Computed values

crystal & space group & case & expt. & method & remark & result \\
\hline
HfRh & Cmcm & no spin & HfRh (Pm-3m): volume = 16.80 Å³/atom (diffraction) & r²SCAN & - & volume 18 Å³/atom \\
Cs$_3$Se$_3$Si & No. 12 & - & - & diffusion Monte Carlo on cohesion (with LDA's fixed nodes) & - & cohesive energy by diffusion Monte Carlo 3.35 eV per atom \\
GeSe & R-3m & - & - & r2SCAN+D4 & - & magnetic moment 0.0 μB/atom \\
BiIr2O7 & P2/c, monoclinic & - & - & r2SCAN+rVV10 & the magnetic order is undecided & largest atomic moment 0.07 μB; magnetisation 0.04 T; size of the spin polarisation at Fermi level 21 %; lead of parallel spins over the best other order 1 meV per magnetic atom \\